Simulation summary

DFT-r2SCAN gives In$_{2}$Ga$_{2}$AsP$_{3}$ [Imm2] (pressurized to 0.5 GPa) a lattice constant a of 5.120 Å, a lattice constant b of 5.112 Å, a lattice constant c of 12.66 Å, a density of 5.380 g/cm³, a mean distance to the nearest neighbour of 2.490 Å and a mean distance from the P site to its 5 nearest neighbours of 2.609 Å.
MACE-MPA-0+D3(BJ) (machine-learned potential) gives ordered Hf$_{0.5}$Zr$_{0.5}$O$_{2}$ [P2$_{1}$] a formation energy of -3.7 eV per atom.
DFT-PBE predicts that TiRu [Pm-3m] (on the lattice of ZrRu) has a density of states within about 0.2 eV of the Fermi level of 0.296 states/eV per atom, a mean Fermi velocity of 4.970 10⁵ m/s, a shear modulus (Hill average) of 60.28 GPa, a Young's modulus (Hill average) of 146.9 GPa, an elastic constant C11 of 218.4 GPa and an elastic constant C12 of 21.25 GPa.
DFT-PBEsol predicts that Co$_{3}$PdGe$_{4}$ [Pm] has a mean distance from the Co site to its 10 nearest neighbours of 2.572 Å.
r2SCAN+rVV10 gives WMo$_{3}$Se$_{2}$Te$_{6}$ [P3m1] (-2.4% isotropic strain within the (0001) plane) a volume of 23 Å³ per atom.
DFT-PBE gives TiGe [Fm-3m] a volume of 18 Å³ per atom.
DFT-PBEsol predicts that NaAgB$_{2}$S$_{4}$ [I422] has a mean electron effective mass of 0.25 electron masses.
DFT-r2SCAN predicts that GaAlN2 [P3m1] (-3% biaxial strain in the (0001) plane) has a hole mass (harmonic mean over directions) of 0.684 m_e.
PET-OMat-S (machine-learned potential) predicts that Ba$_{2}$CrVS$_{6}$ [P-3m1] has a formation energy of -1.3 eV per atom.
DFT-PBEsol predicts that Zn$_{3}$Cd$_{4}$SeTe$_{6}$ [Cm] has a volume of 30 Å³ per atom.
PET-OMat-S (machine-learned potential) predicts that TiAgCoAl [Pmmm] has a shear modulus (Hill average) of 46.17 GPa, a Young's modulus (Hill average) of 124.1 GPa, a Poisson's ratio (Hill average) of 0.344, a longitudinal speed of sound in a polycrystal of 5.348 km/s, a transverse speed of sound in a polycrystal of 2.607 km/s and an elastic Debye temperature of 355.4 K.
DFT-HSE06 predicts that a 2D form of ordered WSe$_{1.5}$Te$_{0.5}$ (remark: doubtful) has an ionization potential of 5.6 eV.
DFT-HSE06 predicts that Bi$_{2}$ScAlO$_{6}$ [P-6m2] has a theoretical smallest direct gap of 2.739 eV.
DFT-PBEsol predicts that KScRu$_{2}$O$_{6}$ [Amm2] has a density of states within about 0.2 eV of the Fermi level of 0.663 states/eV per atom, a spin polarisation near the Fermi level of 17.02 % and a largest spin moment on one atom of 0.500 μB.
DFT-PBE predicts that cubic perovskite KNiF$_{3}$ ([110] axis strained by +2.4%, remaining dimensions unchanged) has a largest spin moment on one atom of 1.547 μB and a uniaxial stress, positive in tension of 2.749 GPa. In experiments on unstrained KNiF3 (perovskite, Pm-3m), the ordered moment is 2.2 μB (for Ni).
PET-OMat-S (machine-learned potential) gives TaW$_{2}$Mo [C2/m] (ordered C2/m structure with 67% unlike-atom pairs) a volume of 17 Å³ per atom.
PW91 gives AlN (+0.5% isotropic strain within the (10-10) plane) a volume of 11 Å³ per atom. In the lab, unstrained AlN (P63mc) shows a volume of 10.43 Å³/atom (diffraction).
DFT-PBEsol predicts that GeSb$_{2}$Se$_{4}$ [I-4m2] (remark: doubtful: it includes the strain energy of another functional's geometry) has a formation energy of -0.2 eV per atom.
DFT-PBEsol gives Cs4HfZrI12 [R-3m] (+2% biaxial strain in the (10-10) plane, other dimensions held) an energy relative to the unstrained cell of 2.500 meV/atom and a mean in-plane stress, positive in tension of 0.433 GPa.
DFT-PBEsol predicts that Cu$_{2}$AlInTe$_{4}$ [I-4] has a mean electron effective mass of 0.06 electron masses.
Stillinger-Weber (force field) predicts that ordered Hg$_{0.5}$Cd$_{0.5}$S [P6$_{3}$mc] has a shear modulus (Hill average) of 32.36 GPa, a Young's modulus (Hill average) of 83.21 GPa, an elastic constant C11 of 110.0 GPa, an elastic constant C12 of 43.76 GPa, an elastic constant C13 of 39.90 GPa and an elastic constant C33 of 115.4 GPa.
DFT-PBE predicts that GeSnSTe [P4/mmm] (pressurized to 2 GPa) has a volume of 26 Å³ per atom.
DFT-PBEsol predicts that GaBAsSb [R3m] (at 1 GPa) (remark: doubtful) has a mean Fermi velocity of 9.286 10⁵ m/s.
PET-OMat-S (machine-learned potential) predicts that InGa$_{2}$N$_{3}$ [I-4m2] (under uniaxial strain of +1% in the [001] direction) has a volume of 13 Å³ per atom.